* UFeAs (space group Pnma): r2SCAN volume 18 Å³ per atom
* CsHf₈Sb₄Te₈ (space group P-6m2): r2SCAN+rVV10 volume 35 Å³ per atom
* LiBC (space group I4₁md): r2SCAN volume 7 Å³ per atom
* alpha-SrAl₂O₄: r2SCAN+rVV10 volume 14 Å³ per atom [observed: volume 13.71 Å³/atom (diffraction)]
* α-Fe₂O₃ (space group R-3c): r2SCANh volume 10 Å³ per atom [observed: volume 10.04 Å³/atom (diffraction)]
* Ba₃Mg₂Sc₂As₂O₅ (space group I4/mmm): r2SCAN volume 19 Å³ per atom
* Gd12Al16Si3O48 (space group R3): r2SCAN volume 11 Å³ per atom
* AlB2-type ScB₂: r2SCAN volume 10 Å³ per atom [observed: volume 10.08 Å³/atom (diffraction)]
* GeSbTe3 (space group R-3): r2SCAN+rVV10 volume 33 Å³ per atom
* Lu₂Ge₂O₇ (space group C2/m): r2SCAN volume 14 Å³ per atom [observed: Lu2Ge2O7 (P41212): volume 12.43 Å³/atom (diffraction)]
* In₁₀Ga₄Se₂₁ (space group P31c): r2SCAN+rVV10 volume 27 Å³ per atom
* Ag₁₆Mg₇PtSi₈Se₃₂ (space group P-42m): HSEsol volume 24 Å³ per atom